Computed values

[GGA-PBEsol] Sr2PdPtBi2 (Pc, #7): cell volume per atom = 27.9 A^3/atom
[HSE06 hybrid DFT] nickel disilicide (Fm-3m, #225), +2% biaxial strain in the (001) plane: cell volume per atom = 13.1 A^3/atom; vs measured: unstrained NiSi2 (Fm-3m): volume 13.17 Å³/atom (diffraction)
[r2SCAN meta-GGA] LuScSe2BrCl (Pmm2, #25) (remark: doubtful): directionally averaged hole effective mass (harmonic mean) = 0.611 m0
[MACE-MPA-0 (machine-learned potential)] Ta5W (P4/mmm, #123) (remark: without LO-TO splitting): highest optical phonon frequency at Γ = 161 cm⁻¹
[r²SCAN+rVV10] Pb2ZnO2Br2 (C2/m, #12) (remark: without LO-TO splitting): highest optical phonon frequency at Γ = 564 cm⁻¹
[HSE06 hybrid DFT] SrCa3S4 (P4/mmm, #123): cell volume per atom = 24.4 A^3/atom
[GGA-PBEsol] Cd2Zn4S2TeSe3 (C2): cell volume per atom = 24.0 A^3/atom
[DD-PBE0] MoOBr4 (P1, #1): calculated band gap = 1.31 eV
[AM05] PdInSn (F-43m, #216): N(E) within ~0.4 eV of EF = 0.363 states/eV per atom
[MS2] PtAu (P6_3/mmc, #194): N(E) within ~0.2 eV of EF = 0.583 states/eV per atom, mean Fermi velocity ⟨vF⟩ = 6.359 10⁵ m/s, E − E(CuPt-type) = 18.28 meV per atom
[r2SCAN meta-GGA] Ti2NbC (C2/m, #12): wavenumber of the lowest-lying optical phonon at the Brillouin zone centre (negative if imaginary) = 61.09 cm⁻¹
[HSE06 hybrid DFT] Cd4MgBeSe5Te (Cm, #8): mean bond length between the Be site and its 4 nearest neighbours = 2.392 Å
[HSE06 hybrid DFT] TaOsRh2 (P4/mmm, #123) (remark: doubtful: differences from other cells or methods may come from unequal k-meshes, smearings or other settings): elastic stiffness coefficient c44 = 230.3 GPa
[HSE06 hybrid DFT] Hg4S3Se (I4/mmm, #139): cell volume per atom = 21.6 A^3/atom
[SOGGA] Cu2HgPbTe4 (I-42m, #121): N(E) within ~0.4 eV of EF = 0.346 states/eV per atom
[GGA-PBEsol] BaSrPtGa (R3m, #160), at 2 GPa: unit cell dimension a = 4.394 Å, lattice parameter c = 22.67 Å, mass per unit volume = 6.435 g/cm³, ⟨dNN⟩ = 2.877 Å, mean bond length between the Pt site and its 3 nearest neighbours = 2.537 Å
[GGA-PBEsol] In2GaAlP4 (Cm, #8), -3.6% biaxial strain in the (100) plane (remark: doubtful): mean electronic dielectric constant ε∞ = 10.14, orientationally averaged refractive index in the long-wavelength limit = 3.184
[HSE06 hybrid DFT] indium monotelluride (Fm-3m, #225), -1.2% biaxial strain in the (111) plane: ΔE vs. the undeformed cell = 1.766 meV per atom, mean biaxial stress (tension positive) = -0.642 GPa
[HSE06 hybrid DFT] VNbC2 (P-6m2, #187), on the lattice of TaNbC2: N(E) within ~0.2 eV of EF = 0.511 states/eV per atom, mean Fermi velocity ⟨vF⟩ = 4.968 10⁵ m/s
[r2SCAN meta-GGA] Be3Mg3S5Te (P3m1): cell volume per atom = 19.9 A^3/atom
[HSE06 hybrid DFT] cubic BaFeO3 (Pm-3m, #221) (remark: without LO-TO splitting): highest optical phonon frequency at Γ = 450 cm⁻¹
[LAK] HfRh2Pd (P4/mmm, #123): cell volume per atom = 16.0 A^3/atom
[B3PW91] Ca3PbF8 (Pm-3m, #221), -0.8% biaxial strain in the (001) plane: calculated lowest direct bandgap = 7.414 eV
[HSE06 hybrid DFT] In4GaN5 (R3m, #160): calculated band gap = 0.71 eV; vs measured: Ga0.2In0.8N (alloy, P63mc): band gap 0.98 eV (film, 10 K, photoluminescence)